Computed values

According to r²SCAN, Ge incorporated on the Si sublattice (GeSi) (site 4 of 7) in Si6C in I-4m2, no. 119 (4.17% Ge doping) has an a of 3.634 Å, a c of 35.98 Å, an avg. dopant–NN distance (4 neighbors) of 2.333 Å and a ΔV/V (per-atom volumes) of 0.337 %. At the HSE12 level, a sheet of TlAsS2 in P-1 (1 layer) shows an E_vac − E_VBM of 5.5 eV. According to HSE06+D3, an ultrathin sheet of ordered MoS0.5Se1.5 in Pmc21, no. 26 (2-layer-thick film) has a mean nearest-neighbor separation of 2.444 Å, a thickness between the outermost atoms of 9.876 Å and an average layer-to-layer distance of 6.518 Å. According to AM05, CrRh2Sn in I4/mmm, no. 139 has a density of states N(E) averaged over approximately EF ± 0.4 eV of 0.673 states/eV per atom and a max. atomic spin moment ms of 2.837 μB. At the MACE-MPA-0 (machine-learned potential) level, MnFe2CoNi2 in P4/mmm shows a C44 of 114.3 GPa, a Poisson's ratio (Hill) of 0.305, a polycrystalline longitudinal sound velocity of 4.770 km/s, a S-wave velocity of the polycrystalline material of 2.526 km/s and a ΘD (elastic) of 371.4 K. According to MACE-MPA-0 (machine-learned potential), Y3AuZn2Ga3 in P-62m has a volume of 21 Å³/atom. According to HSEsol, zircon-type HoAsO4 has a max. atomic spin moment ms of 3.953 μB. At the HSE06 level, Y2PdAg in Fm-3m, no. 225 (remark: doubtful: it includes the strain energy of another functional's geometry) shows a formation energy per atom of -0.7 eV atom⁻¹. At the rev-vdW-DF2 level, Zr3S4Te2 in P3m1, no. 156 shows a density of states N(E) averaged over approximately EF ± 0.4 eV of 0.281 states/eV per atom. According to PBEsol, B incorporated on the Si sublattice (BSi) (site 1 of 2) in MgCdSi2P4 in I-4, no. 82 (substitution level 1/8) has an energy of substitution of 1.5 eV. According to r²SCAN, GeS2 in I-42d has an a of 5.661 Å and a c of 9.032 Å. In experiments on GeS2 (I-42d), a = 5.48, c = 9.143 Å (diffraction). At the r²SCAN level, a sheet of Ta2Mo3S5Se5 in Cm (2 layers) shows a computed band-gap energy of 0.0 eV. According to r²SCAN, Mg incorporated on the Bi sublattice (MgBi) (3-fold site) in pilsenite (Bi4Te3) (substitution level 1/16) has an a of 4.454 Å, a c of 42.66 Å, an avg. dopant–NN distance (3 neighbors) of 3.071 Å and a ΔV/V (per-atom volumes) of -2.910 %. At the BEEF-vdW level, Ga incorporated on the Ge sublattice (GaGe) (site 5 of 5) in Ge5Si in P-1, no. 2 (substitution level 1/20) shows an energy of substitution of 0.2 eV. According to BEEF-vdW, a neutral La vacancy (VLa) (8-fold site) in La2CoGe2 in C2/m, no. 12 (calculated in a cell of 30 atoms) has a density of states N(E) averaged over approximately EF ± 0.4 eV of 0.910 states/eV per atom. At the r2SCAN+D3(BJ) level, Si incorporated on the Ga sublattice (SiGa) (site 2 of 5) in ordered In0.375Ga0.625P in Cm, no. 8 (substitution level 1/15) (remark: doubtful: the moment doesn't fit the electron count, so bands are partly filled on this k-mesh) shows a net μ_spin per cell of 0.518 μB and a max. atomic spin moment ms of 0.039 μB.